First-principles data

[r2SCAN] Dy2S3 (dysprosium(III) sulfide) in R-3c: cell volume per atom = 25.2 Å^3/atom; vs observed: Dy2S3 (Pnma): volume = 21.40 Å³/atom (diffraction)